Calculated properties

Formula  Symmetry  System  Method  Atomic volume [Å³ per atom]  experiment
orthorhombic CaAuCuSi2  F222  -  PET-OMat-S (machine-learned potential)  17.8  -
orthorhombic MoNbS2Se2  Amm2  -  HSE06+D3(BJ)  18.5  -
orthorhombic SrAuSi3  Fmm2  -  PET-OMat-S (machine-learned potential)  19.7  -
Pd  Fm-3m  +1.6% biaxial strain in the (110) plane  DFT-HSE06  15.1  unstrained Pd (Fm-3m): volume 14.75 Å³/atom (diffraction)